Computed values

Ag2Au2Sr (I4/mmm) was studied in SevenNet-l3i5 (machine-learned potential), where its volume equals 23.4 Å³ per atom.

Within AM05, the (010) surface plane of CoTa (Cmcm) (8.3 Å thick) is found to have a N(E) within ~0.2 eV of E_F of 1.155 states/eV per atom.

Within LDA, the (101) surface plane of TcRb2Cl2Br4 (I4/mmm) (5.8 Å thick) is found to have a WF of 5.07 eV.

TcTlCsFCl5 (Imm2) was studied in r2SCAN, where its formation energy equals -1.45 eV/atom.

A neutral Ti vacancy in SnTaTi2 (P42/mmc) (32-site supercell, all Δμ = 0 relative to the elemental phases) was studied in HSE06 (remark: doubtful: it includes the strain energy of another functional's geometry), where its E_form equals 1.63 eV.

Si-site Ga in RhRuMgSi (F-43m) (1 out of 8) was studied in HISS, where its N(E) within ~0.4 eV of E_F equals 0.225 states/eV per atom.

Within HSE06, O substituting for Cl in Hg3AsS4Cl (P63mc) (1 in 4) is found to have a calculated largest energy gap near the Fermi level of 1.067 eV, a calculated energy separation between the highest filled and lowest empty states of 1.067 eV, a M_tot per cell of 1 μ_B and a maximum spin magnetic moment on a single atom of 0.154 μ_B. In the lab, Hg3AsS4Cl (P63mc) shows an optical gap of 2.41 eV (taken as an indirect gap, at room temperature, from a Tauc plot of absorption, on a single crystal).

The (11-20) surface plane of Mo5Ta (P-3m1) (4.5 Å thick) was studied in HSE06, where its WF equals 4.49 eV.

The (101) surface plane of AlTlPo2 (I4/mcm) (10.7 Å thick) was studied in PBEsol, where its calculated min. direct gap equals 0.739 eV.

Within SevenNet-0 (machine-learned potential), Ni7MnMg4 (P2/m) (far configuration) is found to have a binding energy E_b of the defect pair (negative for attraction) of -0.016 eV.

A15 Nb3Ge (Pm-3n) was studied in LDA, where its N(E) within ~0.4 eV of E_F equals 1.103 states/eV per atom.

Within LDA, the (010) surface of FeAsSe (P21/c) (14.5 Å film) is found to have a WF of 4.69 eV.

AlNbTi (P63/mmc) was studied in PBEsol, where its B_0 equals 148 GPa.

Neutral interstitial Ti in cubic TiRb2F6 (36-site supercell, all Δμ = 0 relative to the elemental phases) was studied in r2SCAN+D3(BJ)-ATM (remark: doubtful: the run may have ended in a false, metastable or unconverged electronic or spin state), where its E_form equals 0.23 eV.

A thin (110)-oriented layer of InLa (thickness ~14 Å, Ga replacing the outermost In atoms) was studied in r2SCAN, where its WF equals 2.99 eV.

A neutral Pt-on-Se antisite (next to 3 Sn) in SnPtSe4 (P-3m1) (24-atom cell, from the pure elements) was studied in PET-MAD-S 1.6 (machine-learned potential) (remark: doubtful: it includes the strain energy of another functional's geometry), where its E_form equals 1.49 eV.